Compound & Space group & Case & Theory & Remark & Result & measured \\
\hline
potassium neptunium tin sulfide (K$_{3}$Np$_{3}$SnS$_{8}$) & #166 & - & r²SCAN+rVV10 & - & volume per atom 27.9 Å³ per atom & - \\
intermetallic Zr$_{2}$Zn & #139 & - & r2SCAN meta-GGA & - & volume per atom 20.4 Å³ per atom & - \\
Pd3Au4Bi & Immm & - & r2SCAN meta-GGA & - & worst-axis ρ$_{0λ}$ 15.7 ×10⁻¹⁶ Ω m² & - \\
Ca2RuCu3Ge4 & P-4m2 & 99Ru Mössbauer spectrum & r2SCAN meta-GGA & - & Ru isomer shift relative to Ru metal -0.39 mm/s; ruthenium nuclear quadrupole coupling e²Qq -0.35 mm/s; electric field gradient V$_{zz}$ at Ru -4.55 ×10²¹ V/m²; ruthenium electric field gradient (EFG) asymmetry parameter 0.00 & - \\
intermetallic Nb$_{12}$RuIn$_{3}$ & #47 & - & r2SCAN meta-GGA & - & interband part of Im ε(ω) at a photon energy of 3 eV 17; interband part of Im ε(ω) at a photon energy of 5 eV 10 & - \\
Zr$_{4}$C$_{2}$BiS & #187 & - & r2SCAN meta-GGA & - & interband part of Im ε(ω) at a photon energy of 0.5 eV 41; interband part of Im ε(ω) at a photon energy of 0.75 eV 39; interband part of Im ε(ω) at a photon energy of 1 eV 35; interband part of Im ε(ω) at a photon energy of 1.25 eV 29; interband part of Im ε(ω) at a photon energy of 1.5 eV 24; interband part of Im ε(ω) at a photon energy of 2 eV 17 & - \\
SrNiGe2 & R-3m & - & r2SCAN meta-GGA & - & Ni 3d orbital occupancy per atom 8.9; normalized first moment of the occupied Ni 3d projected density of states about E$_{F}$ -1.96 eV; Ge 4s orbital occupancy per atom 1.5; normalized first moment of the occupied Ge 4s projected density of states about E$_{F}$ -8.60 eV; Ge 4p orbital occupancy per atom 3.1; normalized first moment of the occupied Ge 4p projected density of states about E$_{F}$ -3.07 eV & - \\
barium tantalum vanadium oxide (BaTa$_{2}$V$_{2}$O$_{11}$) & #166 & - & GW (G₀W₀@r²SCAN) & - & theoretical smallest direct band-gap energy E$_{g}$,dir 4.66 eV; quasiparticle renormalization factor Z at the VBM 0.74; quasiparticle renormalization factor Z at the CBM 0.77; theoretical E$_{gap}$ with SO coupling 4.56 eV; theoretical lowest direct bandgap including spin-orbit interaction 4.56 eV & band gap = 2.36 eV (powder, UV-vis diffuse reflectance) \\
intermetallic Ca$_{8}$Pd$_{2}$Au & #8 & - & r2SCAN meta-GGA & - & volume per atom 31.5 Å³ per atom & - \\
intermetallic YPd$_{2}$Ga$_{3}$ & #191 & - & r2SCAN meta-GGA & metallic, and in good metals electrons carry most of the heat & bulk modulus divided by modulus of rigidity 2.02; longitudinal sound velocity 5.01 km/s; v$_{t}$ 2.74 km/s; average sound speed v$_{avg}$ 3.05 km/s; Debye temp. 352 K; κ$_{ph}$,min 0.87 W m-1 K-1 & - \\
intermetallic Sc$_{3}$CrRu$_{4}$ & #123 & - & r2SCAN meta-GGA & - & magnetization M 0.00 Bohr magnetons per atom & - \\
Cs2NaHoCl6 & Fm-3m & - & r²SCAN+rVV10 & - & average partial charge on cesium by Bader partitioning 0.88 e; average partial charge on sodium by Bader partitioning 0.88 e; average partial charge on holmium by Bader partitioning 2.12 e; average partial charge on chlorine by Bader partitioning -0.79 e & - \\
intermetallic CaRhGa$_{4}$ & #63 & - & r2SCAN meta-GGA & - & R at λ = 450 nm 59 %; R at λ = 550 nm 65 %; R at λ = 633 nm 66 %; R at λ = 650 nm 66 % & - \\
intermetallic Pt$_{2}$Cu$_{5}$Ga & #55 & - & r2SCAN meta-GGA & - & worst-axis ρ$_{0λ}$ 16.1 ×10⁻¹⁶ Ω m² & - \\
La21V8C12Bi7 & Fm-3m & - & r2SCAN meta-GGA & - & formation energy from the elements -0.73 eV per atom & - \\
nickel plutonium oxide (NiPu$_{2}$O$_{8}$) & #12 & - & r2SCAN meta-GGA & - & magnetic moment on the nickel atom 1.53 Bohr magnetons; magnetic moment on the plutonium atom 1.12 Bohr magnetons & - \\
aluminum tantalum sulfide (AlTa$_{4}$S$_{8}$) & #216 & - & r2SCAN meta-GGA & - & Al 3p orbital occupancy per atom 1.6; Ta 5d orbital occupancy per atom 3.9; S 3p orbital occupancy per atom 4.5; normalized first moment of the occupied S 3p projected density of states about E$_{F}$ -4.54 eV & - \\
Ti$_{6}$NSe$_{2}$ & #12 & - & r2SCAN meta-GGA & metallic, and in good metals electrons carry most of the heat & bulk modulus divided by modulus of rigidity 1.99; longitudinal sound velocity 6.62 km/s; v$_{t}$ 3.63 km/s; average sound speed v$_{avg}$ 4.05 km/s; Debye temp. 493 K; κ$_{ph}$,min 1.3 W m-1 K-1 & - \\
BaFeNiP2 & I-4m2 & - & r2SCAN meta-GGA & - & formation energy from the elements -0.87 eV per atom & - \\
potassium cerium yttrium selenide (K$_{3}$CeY$_{2}$Se$_{6}$) & #12 & - & r²SCAN+rVV10 & - & E above hull 4 meV per atom; E$_{coh}$ per atom 4.71 eV per atom; D$_{calc}$ 4.28 g/cm^3 & - \\
intermetallic Ni$_{6}$AuZn$_{2}$ & #12 & - & r2SCAN meta-GGA & - & volume per atom 11.8 Å³ per atom & - \\
Rb(O$_{2}$)$_{3}$ & #15 & - & r2SCAN meta-GGA & - & conduction-band effective mass 8° off the bc-plane normal 0.95 m_0; electron effective mass along a direction 8° from [001] 4.1 m_0; effective electron mass in the b direction 9.4 m_0 & - \\
Ca2Pt4Zn5 & Fmmm & - & r2SCAN meta-GGA & - & unscreened Drude plasma energy 3.90 eV; minimum principal-axis bare plasma energy ħω_p,min 2.23 eV; lowest plasmon excitation energy 11.08 eV; −ε$_{1}$/ε$_{2}$ at 633 nm 0.63; solar absorptance α$_{s}$ (opaque) 38 %; fraction of daylight transmitted by a 10-nm-thick film 33 % & - \\
strontium phosphide (SrP$_{4}$) & #14 & - & r²SCAN+rVV10 & - & shear modulus μ 20.0 GPa; Young's modulus E 52.7 GPa; Poisson's ratio (μ) 0.32; D$_{calc}$ 2.80 g/cm^3; bulk modulus B 47.3 GPa; universal anisotropy 1.1 & - \\
intermetallic Pd$_{2}$Au$_{3}$In$_{2}$ & #12 & - & r2SCAN meta-GGA & - & formation energy from the elements -0.34 eV per atom & - \\
MgGa2Bi & P4/mmm & - & r2SCAN meta-GGA & - & electric field gradient V$_{zz}$ at Mg 1.07 ×10²¹ V/m²; magnesium electric field gradient (EFG) asymmetry parameter 0.00; magnitude of the Mg quadrupole coupling constant 5.15 MHz; highest Mg NQR frequency 1.54 MHz; electric field gradient V$_{zz}$ at Ga -2.54 ×10²¹ V/m²; gallium electric field gradient (EFG) asymmetry parameter 0.45 & - \\
LiSrTa$_{2}$O$_{6}$F & #74 & - & r2SCAN meta-GGA & - & r²SCAN energy gap without spin-orbit interaction 4.21 eV & - \\
KFe(SeO4)2 & R-3 & - & r²SCAN+U & - & minimum selenium–oxygen bond distance d$_{min}$ 1.62 Å; minimum iron–oxygen bond distance d$_{min}$ 2.01 Å; minimum potassium–oxygen bond distance d$_{min}$ 2.96 Å & - \\
BaSi$_{2}$TeO$_{8}$ & #12 & - & r2SCAN meta-GGA & - & effective electron mass in the b direction 0.60 m_0; effective electron mass at 12° to the [10−1] direction 1.2 m_0; effective electron mass at 11° to the [101] direction 1.7 m_0 & - \\
intermetallic Y$_{2}$Au$_{2}$Zn$_{3}$ & #12 & - & r2SCAN meta-GGA & - & theoretical E$_{gap}$ with SO coupling 0.00 eV & - \\
CrH$_{16}$C$_{8}$O$_{2}$Br$_{2}$ & #2 & - & r²SCAN+rVV10 shifted to the HSE06 gap & - & n(589 nm) at 38° from c 1.65; n(589 nm) at 45° from the a axis 1.70; refractive index at 589 nm for light polarized in a second direction, also 45° from a 1.72 & - \\
Ba5MgIn4 & P4/mmm & - & r2SCAN meta-GGA & - & ratio of absorption cross-section to particle volume for a small sphere suspended in water at wavelengths of 400 to 700 nm 35 μm²/μm³; ratio of absorption cross-section to particle volume for a small sphere suspended in water at wavelengths of 700 to 1350 nm 6.9 μm²/μm³ & - \\